Simulation summary

With GGA-PBEsol, we obtain for MgHg2ZnTe3S (Cm) a calculated band gap Eg of 0.36 eV.
With B1WC, we obtain for ilmenite-type magnesium metagermanate (R-3) a calculated band gap Eg of 5.63 eV. Experiment gives MgGeO3 (Pbca) an optical gap of 5.68 eV (polycrystal, 295 K, diffuse reflectance).